Simulation summary

According to PET-MAD-S 1.6 (machine-learned potential), ZnS (space group P63/mmc) has a volume of 19 Å³ per atom. Experimentally, ZnS (10-layer polytype, P63mc) has a volume of 19.76 Å³/atom (diffraction). According to HSE03, Ba3Mg3In2Ga (space group P-62m) (+1% biaxial strain in the (11-20) plane) has a density of states within about 0.2 eV of the Fermi level of 0.833 states/eV per atom, an energy relative to the unstrained cell of 0.741 meV/atom and a mean in-plane stress, positive in tension of 0.418 GPa. At the SevenNet-0 (machine-learned potential) level, HgV3N2 (space group No. 194) shows an energy of formation of -0.7 eV per atom. At the DFT (PBEsol) level, TiMoAuAl5 (space group Pmm2) shows a bulk modulus of 137 GPa. At the r2SCAN meta-GGA level, Co3Si (space group No. 225) shows a net moment of 1.1 μB per atom. At the DFT-LDA level, SbB3P3As (space group No. 8) (remark: doubtful: it includes the strain energy of another functional's geometry) shows an energy of formation of 0.2 eV per atom. At the MS-PBEl level, Ir7Nb5 (space group No. 25) shows a density of states within about 0.4 eV of the Fermi level of 0.797 states/eV per atom. At the DFT (PBEsol) level, CdCrO6I (space group No. 163) shows a net moment of 0.3 μB per atom.